[PBEsol] Al7Nb3Ni2 (Fmmm, No. 69): enthalpy of formation = -0.22 eV atom⁻¹
[PBEsol] Ir6MoTi5 (Pm, No. 6), -1.5% (010) biaxial strain: cell length a = 5.326 angstrom, b-axis lattice constant = 4.490 angstrom, length of lattice vector c = 7.309 angstrom, volumetric mass density = 14.27 g/cc, nearest-neighbor distance averaged over all atoms = 2.581 angstrom, shortest center-to-vertex distance in the Mo coordination polyhedron = 2.584 angstrom
[PBEsol] GeO6Si2 (C222, No. 21), +2% [100] uniaxial strain: maximum distance from Si to its first-shell neighbors = 1.622 angstrom, mean ε_trans = -0.708 %
[PET-OMAD-S (machine-learned potential)] GeSi3Ti4 (P2/m, No. 10), -1% (100) biaxial strain: strain energy = 1.318 meV atom⁻¹, ⟨σ∥⟩ (tension positive) = -1.649 GPa
[PBE] cubic perovskite CaCl3Cs (Pm-3m, No. 221), -1.5% (110) biaxial strain: strain energy = 2.131 meV atom⁻¹, ⟨σ∥⟩ (tension positive) = -0.715 GPa
[PBE] stishovite (O2Si) (P4_2/mnm, No. 136): incompressibility = 270 GPa; vs measured: bulk modulus = 302 GPa (stishovite)
[PBE] Ba2Hf3O9Sr (P4/mmm, No. 123) (remark: doubtful): enthalpy of formation = -3.31 eV atom⁻¹
[PBE] Pd4PbSi (Pmmn): N(E) within ~0.4 eV of EF = 0.495 states/eV per atom
[MS2] HRb (P6_3/mmc, No. 194): frequency of the lowest Γ-point optical mode (negative values denote imaginary frequencies) = 55.34 1/cm
[PBEsol] Fe2O6SrZr (R32, No. 155): magnetic moment = 0.60 μB/atom
[PBEsol] O5PbTe2 (P2_1/c, No. 14): cell volume per atom = 17.5 Å³ per atom
[SevenNet-l3i5 (machine-learned potential)] cubic Sn3Y (remark: without LO-TO splitting): highest Γ-point phonon frequency = 104 1/cm
[PBEsol] B2 NiAl (Pm-3m), +2% uniaxial strain along [111], other dimensions held: frequency of the lowest Γ-point optical mode (negative values denote imaginary frequencies) = 274.0 1/cm
[PBE] InLaPb (I4_1md, No. 109): cell volume per atom = 32.6 Å³ per atom
[PW91] SSeTi, two-dimensional structure, at the lattice parameters of ZrSSe: E_vac − E_CBM = 5.57 eV
[r²SCAN] Co3PdSi4 (R3, No. 146) (remark: doubtful: it includes the strain energy of another functional's geometry): enthalpy of formation = -0.38 eV atom⁻¹
[rSCAN] Re2S3Te (P3m1), on the lattice of W2S3Te: N(E) within ~0.2 eV of EF = 0.566 states/eV per atom, electron spin polarization in an energy window around EF = 20.16 %, max. atomic spin moment ms = 0.660 μ_B
[PBE] CLi4SrTe (R3m, No. 160): volumetric mass density = 3.334 g/cc, nearest-neighbor distance averaged over all atoms = 2.442 angstrom, cell length a = 4.255 angstrom, length of lattice vector c = 24.30 angstrom, mean distance between the Li site and its first-shell neighbors = 2.800 angstrom
[GLLB-SC] Mo2Se3Te5W2 (P3m1, No. 156), +1% [0001] uniaxial strain: mh* (harmonic average over directions) = 0.716 m_0
[PBEsol] Cu2GaInO4 (P-3m1, No. 164), (0001)-plane biaxial strain: +2.4%, cell clamped out of plane: strain energy = 10.76 meV atom⁻¹, ⟨σ∥⟩ (tension positive) = 5.923 GPa
[r²SCAN] KCuH2O2 (C2), at 2.5 GPa (remark: doubtful): mh* (harmonic average over directions) = 4.235 m_0
[SCAN] GaN2Sc (R-3m, No. 166), at the lattice parameters of ScAlN2: calculated VBM–CBM gap = 1.87 eV
[CHGNet 0.3.0 (machine-learned potential)] Sc2GaAlN4 (P3m1), +0.8% biaxial strain in the (0001) plane: cell volume per atom = 12.9 Å³ per atom
[RPBE] BaTl2 (P63/mmc): cell volume per atom = 38.1 Å³ per atom
[LDA] SnPbSTe (R3m): enthalpy of formation = -0.20 eV atom⁻¹
[PBEsol] MoO6W (P6/mmm, No. 191): cell volume per atom = 15.0 Å³ per atom
[BLYP] GeO8SiSn2 (Pmmm, No. 47): enthalpy of formation = -1.53 eV atom⁻¹
[PBE+D3(BJ)] MoS4Ta (P-6m2, No. 187), (0001)-plane biaxial strain: +3%, cell clamped out of plane: N(E) within ~0.2 eV of EF = 0.409 states/eV per atom, strain energy = 25.39 meV atom⁻¹, ⟨σ∥⟩ (tension positive) = 7.302 GPa
[PBEsol] Sb2SnTe4, two-dimensional structure, in-plane strain: +1.2%, biaxial: E_vac − E_CBM = 4.58 eV
[PET-OMAD-S (machine-learned potential)] AsBiGaIn (Pmm2, No. 25): frequency of the lowest Γ-point optical mode (negative values denote imaginary frequencies) = 37.96 1/cm
[PBEsol] Pb2STe (Pmm2), +3% biaxial strain in the (100) plane, other dimensions held: CBM effective mass = 0.21 m_0
[AM05] MgO2Zn (P3m1, No. 156), (0001)-plane biaxial strain: -3.6%, cell clamped out of plane: calculated direct band gap = 1.571 eV; vs measured: MgO2Zn (alloy, P63mc): band gap = 4.5 eV (film)